Q: What does DFT (PBE) give for WFe2Al (110) [Fm-3m] (8.3 Å slab) (remark: not the ground state)?
A: The calculated VBM–CBM gap is 0.0 eV.

Task: estimate the DFT (PBE) result for a 2D sheet of BN [P-6m2] (4-layer stack).
Answer: calculated VBM–CBM gap 4.3 eV
In experiments on BN (P-6m2), the optical gap is 6.1 eV (film, 1 layer, 10 K, deep-UV reflectance and photoluminescence).

Task: estimate the HSE06@PBE result for CdI2-type MgI2.
Answer: calculated VBM–CBM gap 4.4 eV

Q: What does DFT-LDA give for ZrO2 [P42/nmc]?
A: The calculated VBM–CBM gap is 4.0 eV.
As measured, it has a band gap of 5.8 eV (tetragonal).

Q: What does HSE06 hybrid DFT give for La2YScO6 (010) [Cm] (7.5 Å slab)?
A: The calculated VBM–CBM gap is 4.1 eV.

Task: estimate the HSE03 result for Hg7SeSTe5 [Cm] (remark: doubtful: the step to a band edge, which was taken from another method's bands, may not hold here).
Answer: calculated VBM–CBM gap 0.0 eV

Q: What does PBE+D3(BJ) give for Sn2SeS3 [P-3m1]?
A: The calculated VBM–CBM gap is 1.0 eV.

Q: What does DFT (PBE) give for CuAlTe2 (11-20) [R-3m] (8.0 Å slab)?
A: The calculated VBM–CBM gap is 1.9 eV.
In the lab, bulk CuAlTe2 (I-42d) shows a band gap of 2.06 eV.

Q: What does PBE+U give for HfTiSi2O8 [I-4m2]?
A: The calculated VBM–CBM gap is 2.7 eV.

Q: What does rSCAN give for InAlP2 [P3m1]?
A: The calculated VBM–CBM gap is 1.8 eV.
Measurements on Al0.5In0.5P (alloy, F-43m) find a smallest direct gap of 2.61 eV (film, 6e+17 carriers per cm³, p-type cladding layer in laser structure, photoreflectance).

Task: estimate the HSE06 hybrid DFT result for Y3ScO6 [R3].
Answer: calculated VBM–CBM gap 6.2 eV

Q: What does PBE+D3(BJ) give for BAlN2 (11-20) [P3m1] (4.3 Å slab)?
A: The calculated VBM–CBM gap is 1.8 eV.

Task: estimate the PBE0@PBE result for the (010) surface of Y2O3 [Pccn] (12.1 Å film).
Answer: calculated VBM–CBM gap 4.5 eV
In experiments on bulk Y2O3 (Ia-3), the optical gap is 5.61 eV (polycrystal, Tauc analysis of the UV absorption edge).

Q: What does DFT-LDA give for MgZnO2 [P-6m2]?
A: The calculated VBM–CBM gap is 1.2 eV.
Experimentally, Mg0.5Zn0.5O (alloy) has a band gap of 4.5 eV (film).

Q: What does HSE06@PBE give for a 2D sheet of In3AlGa2Se6?
A: The calculated VBM–CBM gap is 2.2 eV.

Task: estimate the HSE06 hybrid DFT result for GeBi2Se2Te2 [Pmm2].
Answer: calculated VBM–CBM gap 0.2 eV

Q: What does HSE06@PBE give for the (100) surface of anhydrite (CaSO4) (10.5 Å slab)?
A: The calculated VBM–CBM gap is 7.5 eV.

Q: What does HSE06@PBE give for a sheet of Ga6SeS5?
A: The calculated VBM–CBM gap is 3.1 eV.

Q: What does DFT (PBEsol) give for Ti4V4Mn4FeCo3 [I4mm]?
A: The calculated VBM–CBM gap is 0.0 eV.

Q: What does HSE06@PBE give for a 2D sheet of SnSSe [C2/m] (2-layer stack)?
A: The calculated VBM–CBM gap is 1.5 eV.
As measured, SnSSe (alloy, P-3m1) has a band gap of 1.59 eV (nanostructure, diffuse reflectance).

Q: What does BLYP give for C (110) [Fd-3m] (H-passivated thin film, t = 6.3 Å) (remark: doubtful)?
A: The calculated VBM–CBM gap is 3.5 eV.
When bulk C (diamond, Fd-3m) is measured, the band gap is 5.6 eV.

Task: estimate the PBE+D4 result for AuAgIn (110) [F-43m] (11.3 Å slab).
Answer: calculated VBM–CBM gap 0.0 eV

Task: estimate the HSE03 result for the (10-10) surface of SnSi3 [P-3m1] (14.0 Å film, hydrogen-capped) (remark: doubtful: the step to a band edge, which was taken from another method's bands, may not hold here).
Answer: calculated VBM–CBM gap 0.6 eV

Task: estimate the PBE+D3 result for the (11-20) surface of InAl4P5 [R3m] (7.8 Å film).
Answer: calculated VBM–CBM gap 1.4 eV